Simulation summary

Formula  Space group  Method  Result  experimental value
ThHfN3  Pbam  HSE06  calculated E_gap 1.70 eV  -
CoO(OH)  Pmn21  r²SCAN  B0 229 GPa  -
D03 YMg3  -  PBE  B0 41 GPa  -
NaCl-type TmS  -  PBE  formation energy from the elements -1.94 eV atom⁻¹  -
CuReN2  P63/mmc  r²SCAN  crystal density 10.79 g/cm^3; cohesive energy (E_coh) 5.38 eV atom⁻¹  -
ScNbIn2  P4/mmm  r²SCAN  formation energy from the elements -0.29 eV atom⁻¹  -
double perovskite Ca2FeMoO6  -  r²SCAN+U  maximum atomic magnetic moment μ_max 3.46 μ_B; saturation magnetisation μ_0M_s 0.00 T; E(lowest non-FM order) − E(FM) -7 meV per magnetic atom  ordered moment 4 μB (for Fe, neutron diffraction), net moment 0.36 μB/atom (give or take 0.1, with Fe on 4% of the Mo sites, at 5 K, by SQUID magnetometry, on a polycrystal)
Lu2CuCoO6  P21/c  r²SCAN  net magnetic moment μ 0.20 μB per atom  -
LaCoPd4  P4/mmm  PBE  volume per atom 17.1 A^3/atom  -
RbScTi2O6  Cmcm  r²SCAN  volume per atom 14.5 A^3/atom  -
CsCoFeO4  I-4  r²SCAN+rVV10  volume per atom 19.3 A^3/atom  -
LaCo  R-3m  r²SCAN  formation energy from the elements 0.19 eV atom⁻¹  -
LiMn4P3  I-4m2  r²SCAN+rVV10  volume per atom 17.9 A^3/atom  -
MnCoRhSi  F-43m  r²SCAN  formation energy from the elements -0.60 eV atom⁻¹  -
Si3O4Br2Cl2  I41  r²SCAN  net magnetic moment μ 0.00 μB per atom  -
MnTe  Pnma  r²SCAN+rVV10  E(lowest non-FM order) − E(FM) -196 meV per magnetic atom  -
ScCrO2  R-3m  r²SCAN+U  B0 141 GPa  -
BeSbF5  P21  r²SCAN+rVV10  formation energy from the elements -2.91 eV atom⁻¹  -
LaTh2FeSb6  C222  the learned potential PET-OMATPES, at its own relaxed structure and not DFT's  V0 (MLIP-relaxed structure) 28.41 A^3/atom; formation energy ΔEf with structures relaxed and evaluated by a machine-learned interatomic potential -0.811 eV atom⁻¹; ΔE_MLIP vs. competing phases (all phases MLIP-relaxed) 66 meV/atom  -
Cs3FeS5  C2/m  r²SCAN+rVV10  maximum atomic magnetic moment μ_max 3.18 μ_B; saturation magnetisation μ_0M_s 0.00 T; E(lowest non-FM order) − E(FM) -578 meV per magnetic atom  -
LuVO3 perovskite  -  r²SCAN+rVV10  calculated E_gap 0.30 eV  -
LiBF4  I41/a  r²SCAN0  volume per atom 10.7 A^3/atom  LiBF4 (P3121): volume 12.67 Å³/atom (200 K, diffraction)
MnFe3As2  P4mm  r²SCAN  ferromagnetic stabilization energy at fixed geometry -52.4 meV per magnetic atom; change in ferromagnetic stabilization energy per 1% increase in volume -1.10 meV per magnetic atom; volume change on going from antiparallel to parallel spin order -0.80 %; ratio of magnetic moment magnitudes, parallel to antiparallel spin order 0.99  -
CsCuZn2Te3  P42/mmc  r²SCAN+rVV10  formation energy from the elements -0.58 eV atom⁻¹  -